Simulation summary

* Rb2AgTaS4 in Fddd: DFT-HSE06 volume per atom 31 Å³/atom; vs experiment: volume = 29.64 Å³/atom (diffraction)
* BaVS$_3$ in P4/mmm: DFT-r2SCAN volume per atom 21 Å³/atom; vs experiment: BaVS3 (P63/mmc): volume = 22.06 Å³/atom (diffraction)
* Fe$_2$CoAs in P4/mmm: DFT-r2SCAN volume per atom 13 Å³/atom
* ZnSO4 in C2221: DFT-PBE volume per atom 15 Å³/atom; vs experiment: ZnSO4 (Pnma): volume = 11.55 Å³/atom (diffraction)
* TlBiO$_2$ in Pmc2$_1$: r2SCAN+rVV10 volume per atom 20 Å³/atom
* Li$_2$MgSnSe$_4$ in I$\bar{4}$: HSEsol volume per atom 25 Å³/atom
* ZnAl$_2$S$_4$ in I$\bar{4}$: r2SCAN+rVV10 volume per atom 21 Å³/atom; vs experiment: ZnAl2S4 (Fd-3m): volume = 17.88 Å³/atom (diffraction)
* LiPbCu$_2$F$_7$ in Cc: DFT-HSE06 volume per atom 14 Å³/atom